Simulation summary

Q: What does GFN1-xTB (tight binding) give for WMoS2Se2 in P3m1?
A: The volume per atom is 18.3 Å^3/atom.

Q: What does SevenNet-0 (machine-learned potential) give for TiSiC2 in P3m1, #156?
A: The volume per atom is 11.7 Å^3/atom.

Q: What does GFN1-xTB (tight binding) give for Co3NiSi8 in Pmmm?
A: The volume per atom is 13.9 Å^3/atom.

Task: estimate the PET-OMAD-S (machine-learned potential) result for ordered Hf0.25Ti0.75Si0.5Ge0.5 in Pm, #6 (-1.5% biaxial strain in the (001) plane).
Answer: volume per atom 15.4 Å^3/atom

Task: estimate the DFT-PBE result for W2MoSe9 in Cmmm, #65.
Answer: volume per atom 32.8 Å^3/atom

Q: What does DFT-PBEsol give for RbAu4Cd6 in P-6m2, #187?
A: The volume per atom is 22.2 Å^3/atom.

Task: estimate the PET-OMAD-S (machine-learned potential) result for Co2YSi2 in I4/mmm, #139.
Answer: volume per atom 14.2 Å^3/atom

Task: estimate the PET-MAD-S 1.6 (machine-learned potential) result for SnS in Pnma, #62.
Answer: volume per atom 25.3 Å^3/atom
Measurements on SnS (Pnma) find a volume of 24.31 Å³/atom (diffraction).

Q: What does GFN1-xTB (tight binding) give for SnSi5C6 in P3m1, #156 (+0.75% biaxial strain in the (0001) plane)?
A: The volume per atom is 11.7 Å^3/atom.

Q: What does DFT (LDA) give for CuAu-ordered GaAlAs2 in P-4m2 (-1% biaxial strain in the (001) plane)?
A: The volume per atom is 21.9 Å^3/atom.

Task: estimate the DFT-r2SCAN result for hcp Sr in P63/mmc.
Answer: volume per atom 57.1 Å^3/atom
When Sr (Fm-3m) is measured, the volume is 56.32 Å³/atom (diffraction).

Q: What does DFT (LDA) give for CdZrO2Br2 in P4mm (at 2 GPa)?
A: The volume per atom is 17.1 Å^3/atom.